First-principles data

PW91 gives T′-Eu2CuO4 a total magnetic moment per atom of 1.7 μB/atom.
PBEsol+D3(BJ) predicts that Ag1 Br1 (space group F-43m, cubic) (+0.5% biaxial strain in the (001) plane) has a calculated VBM–CBM gap of 0.8 eV. As measured, unstrained Ag1 Br1 (Fm-3m) has a band gap of 2.5 eV (powder, UV-vis diffuse reflectance).